| compound | symmetry | case | method | remark | result | measured |
|---|---|---|---|---|---|---|
| (0001)-oriented hcp Ag surface | - | slab thickness = 9.5 Å | EAM (force field) | - | surface energy σ 0.85 J/m² | Ag (phase not stated): mean surface energy = 1.12 J/m² (at melting point) |
| Ta4Nb2CN5 | Pm | neutral N vacancy (site 3 of 5), 24-atom cell, from the pure elements | SevenNet-0 (machine-learned potential) | - | E_f 1.83 eV | - |
| BN | P-6m2 | - | HSE06 hybrid DFT | - | theoretical smallest direct gap 5.844 eV | BN (hexagonal layered, P63/mmc): smallest direct gap = 6.36 eV (film, 300 K, photocurrent excitation spectroscopy) |
| FeGa | Pm-3m | Pb-on-Ga substitution, substituted fraction x = 1/16 | r2SCAN meta-GGA | doubtful | net spin magnetization integrated over the cell 37.8 Bohr magnetons | - |
| ZnO | - | neutral Zn monovacancy, 36-site supercell | GGA-PBE | - | mean outward NN displacement Δr around the defect 0.213 Å; largest displacement of a host atom 0.231 Å | - |
| (001)-oriented CdCl₂ surface | Pnnm | slab thickness = 5.8 Å | rSCAN | doubtful: it includes the strain energy of another functional's geometry | surface energy σ 0.40 J/m² | - |
| Pt₇Au | Fm-3m | neutral antisite Au on the Pt sublattice (next to 12 Pt), 32-site supercell | r2SCAN meta-GGA | - | mean density of states in a window of roughly ±0.4 eV centred on EF 1.171 states/eV per atom | - |
| Ba₂ZnGe₂O₇ | P-42₁m | neutral O monovacancy (next to 1 Ge), relative to the pure elements, supercell of 24 atoms | GGA-PBEsol | - | E_f 3.40 eV | - |
| CrSi₂ | I4/mmm | - | GGA-PBE | - | mean density of states in a window of roughly ±0.4 eV centred on EF 0.165 states/eV per atom | - |
| CsAsF6 | R-3 | (11-20) surface, 3.7 Å film | r2SCAN meta-GGA | - | valence band maximum below the vacuum level 9.50 eV | - |
| (110)-oriented delta′-Ti₂N surface | I4₁/amd | slab thickness = 7.3 Å | DFT-LDA | doubtful: it includes the strain energy of another functional's geometry | surface energy σ 3.35 J/m² | - |
| ZnSnO₃ | R32 | neutral Sn monovacancy, 40-site supercell | PW91 | - | net spin magnetization integrated over the cell 4 Bohr magnetons; highest spin moment of any atom 0.393 Bohr magnetons | - |
| (100)-oriented Pb₂SnSeTe₂ surface | Imm2 | slab thickness = 6.7 Å | r2SCAN meta-GGA | - | electron affinity 4.26 eV | - |
| (10-10)-oriented RhCo₂ surface | P-3m1 | slab thickness = 6.7 Å | GGA-PBEsol | - | surface energy σ 2.46 J/m² | - |
| SnGeSe₂ | Pmn2₁ | - | rVV10 | - | average volume per atom 26.9 Å³/atom | - |
| Hf₅SnC₆ | P-62m | - | PET-MAD-S 1.6 (machine-learned potential) | - | compression modulus 169 GPa | - |
| FePt₂Ni | P4/mmm | neutral antisite Pt on the Fe sublattice, relative to the pure elements, supercell of 32 atoms | PET-OMat-S (machine-learned potential) | - | E_f 0.71 eV | - |
| Mn₃Sn | P6₃/mmc | - | GGA-PBE | doubtful: it includes the strain energy of another functional's geometry | ΔEf 0.12 eV per atom | - |
| (110)-oriented B2 NiMn surface | - | slab thickness = 4.1 Å | revPBE | - | workfunction 4.13 eV | - |
| (110)-oriented L10 CoPt surface | P4/mmm | slab thickness = 5.6 Å | GGA-PBEsol | doubtful | degree of spin polarisation around EF -63.64 % | - |
| NaAgBi₂Cl₈ | - | two-dimensional crystal | GGA-PBE | - | theoretical band gap 1.67 eV | - |
| TiW₃Fe₈ | P3m1 | - | PET-OMat-S (machine-learned potential) | - | compression modulus 176 GPa | - |
| InAuCuSb | P3m1 | - | GGA-PBE | - | a-axis lattice constant 4.296 Å; lattice parameter c 5.355 Å; density ρ 9.645 g/cm3; mean nearest-neighbour (NN) spacing 2.717 Å; closest atom–atom distance 2.675 Å | - |
| Al₂AsSb | Cm | neutral As monovacancy (site 2 of 2), relative to the pure elements, supercell of 32 atoms | GGA-PBE | - | E_f 3.77 eV | - |
| Mg₂CdZn₃O₆ | Cm | La-on-Mg substitution (site 2 of 2), substituted fraction x = 1/6 | r2SCAN+D3(BJ)-ATM+SOC | doubtful: it includes the strain energy of another functional's geometry | energy of substitution -0.15 eV | - |
| PbSi₃C₂Ge₂ | Pm | - | RPBE | - | mean density of states in a window of roughly ±0.4 eV centred on EF 0.218 states/eV per atom | - |
| HfTi₃AuZn | Cm | - | GGA-PBEsol | - | ΔEf -0.27 eV per atom | - |
| Ca3CdO4 | P4/mmm | (110) surface, 7.1 Å film | r2SCAN meta-GGA | - | valence band maximum below the vacuum level 4.28 eV | - |
| Nb₄InC₃ | P6₃/mmc | - | GGA-PBE | - | mean density of states in a window of roughly ±0.4 eV centred on EF 0.267 states/eV per atom | - |
| (010)-oriented Pt₂GeSi surface | P2₁/m | slab thickness = 7.3 Å | GGA-PBE | - | mean nearest-neighbour (NN) spacing 2.421 Å; slab thickness d between the centres of the outermost atoms 5.912 Å; closest atom–atom distance 2.374 Å | - |
| KBBF (KBe₂BO₃F₂) | R32 | Si-on-B substitution, substituted fraction x = 1/4 | GGA-PBE | - | theoretical largest eigenvalue gap in the neighborhood of the Fermi level 2.447 eV; theoretical energy of the lowest unoccupied state relative to the highest occupied state 1.756 eV | undoped KBe2BO3F2 (R32): optical gap = 8.43 eV (UV absorption edge) |
| Mg2AgLa | Fm-3m | - | PET-OMAD-S (machine-learned potential) | - | average volume per atom 23.6 Å³/atom | - |